Calculated properties

As measured, LiTaO3 (R3c) has a band gap of 4.64 eV (optical absorption edge). According to HSE06, ferroelectric lithium tantalate has a theoretical band gap of 5.18 eV.